DFT results

With PBEsol, we obtain for MgVPBr (P4/mmm) a net moment of 0.00 μB/atom.

With PBEsol, we obtain for HfNb2TiO8 (Cmm2) a net moment of 0.13 μB/atom.

With r²SCAN, we obtain for Ni₂GeO₄ (nickel germanate) (No. 227) (under biaxial strain of +1.6% in the (001) plane) a net moment of 0.57 μB/atom.

Calculations on SnFeGe (No. 46) (ferromagnetic) with LDA (VWN) yield a net moment of 0.39 μB/atom.

With optB88-vdW, we obtain for Mn₂Fe₂Co (No. 8) (under biaxial strain of +3.6% in the (001) plane) (remark: doubtful) a net moment of 0.29 μB/atom.

With PBE, we obtain for CuCr2Se4 (Fd-3m) (-0.8% uniaxial strain along [001]) a net moment of 0.74 μB/atom. In the lab, unstrained CuCr2Se4 (Fd-3m) shows a saturation moment per atom of 0.7157 μB (single crystal, magnetization).

With PBEsol, we obtain for HgMnTe2 (P-3m1) (on the lattice of CdMnTe2) a net moment of 0.87 μB/atom.

With PBEsol, we obtain for TiNbCrN₃ (No. 156) a net moment of 0.37 μB/atom.

With HSE06, we obtain for RbFeH₄ (No. 123) (remark: not the ground state) a net moment of 0.00 μB/atom.

Calculations on Sc₁₁Mn₃Os (No. 225) with PBE yield a net moment of 0.34 μB/atom.

With PBEsol, we obtain for HfCoNiSi₂ (No. 119) (under biaxial strain of -1.5% in the (100) plane) a net moment of 0.08 μB/atom.

Calculations on ZnNi₂O₄ (No. 74) (-2.25% axial strain in the [100] direction) with PBEsol yield a net moment of 0.12 μB/atom.

Calculations on Ruddlesden-Popper Sr3Fe2O6 (I4/mmm) with PBE yield a net moment of 0.78 μB/atom.

Calculations on MnCrP₈ (No. 5) with TPSS yield a net moment of 0.13 μB/atom.

Calculations on InCrO3 (Pna21) (+2.4% biaxial strain in the (100) plane) with LDA yield a net moment of 0.60 μB/atom.

With LDA+U, we obtain for LiErTa (P63/mmc) a net moment of 0.86 μB/atom.

With r²SCAN, we obtain for FeCo₂ (No. 139) a net moment of 2.11 μB/atom.

With LDA+U, we obtain for Pb₃VMnO₈ (No. 160) a net moment of 0.15 μB/atom.

With PBE+U, we obtain for Bi₂RuFeO₆ (No. 146) (+3.6% axial strain in the [0001] direction) a net moment of 0.59 μB/atom.

Calculations on Cu₂FeGeTe₄ (No. 121) (at a pressure of 4 GPa) with rSCAN yield a net moment of 0.45 μB/atom.

Calculations on ilmenite-type nickel titanate (under biaxial strain of -2.4% in the (0001) plane) with PBE yield a net moment of 0.40 μB/atom. When unstrained NiTiO3 (R-3) is measured, the saturation moment per atom is 0.446 μB (in a saturating field, 1.5 K, pulsed-field magnetisation).

Calculations on NiAs-type chromium monotelluride with LAK yield a net moment of 2.00 μB/atom. Experiment gives it a saturation moment per atom of 1.2 μB (extrapolated to 0 K).

With LDA, we obtain for Mo₄FeCoB₄ (No. 83) a net moment of 0.20 μB/atom.

With PBE+U, we obtain for Fe₆WO₁₂ (No. 1) a net moment of 0.00 μB/atom.

Calculations on K₃Li₂VF₉ (No. 38) with PBE+U yield a net moment of 0.07 μB/atom.

Calculations on CrI3 (R-3) with HSE06 yield a net moment of 0.75 μB/atom. In the lab, it shows a saturation moment per atom of 0.775 μB (BiI3 type).

With r²SCAN, we obtain for Ta₂Mo₄Co₇ (No. 160) a net moment of 0.89 μB/atom.

With PBEsol, we obtain for FePdAgIn (No. 216) (at a pressure of 8 GPa) a net moment of 0.77 μB/atom.

With PBE, we obtain for stannite copper manganese tin sulfide (No. 121) a net moment of 0.61 μB/atom. Experimentally, it has a saturation moment per atom of 0.5875 μB (in a saturating field, 1.4 K, vibrating-sample magnetometry).

With TPSS, we obtain for TiNbO₄ (No. 119) (+0.8% axial strain in the [110] direction) a net moment of 0.11 μB/atom.

With PBE, we obtain for NiFe (No. 166) (under biaxial strain of +0.5% in the (0001) plane) a net moment of 1.55 μB/atom. As measured, unstrained NiFe (alloy, Fm-3m) has a saturation moment per atom of 1.64 μB (magnetic induction).

Calculations on ReMoSSe₃ (No. 156) with rVV10 yield a net moment of 0.03 μB/atom.